We ran CHGNet 0.3.0 (machine-learned potential) on CaWO4 in I41/a (at 6 GPa) and found that its atomic volume is 13 Å^3/atom. When CaWO4 (I41/a) at ambient pressure is measured, the volume is 13.04 Å³/atom (298 K, diffraction).
We ran GGA-PBEsol on Ca2TiSnO6 in P4/mmm and found that its atomic volume is 12 Å^3/atom.
We ran MACE-MPA-0 (machine-learned potential) on PbZn4Se5 in I4/mmm and found that its atomic volume is 22 Å^3/atom.
We ran r²SCAN on InGaAsSb in P222_1 and found that its atomic volume is 29 Å^3/atom.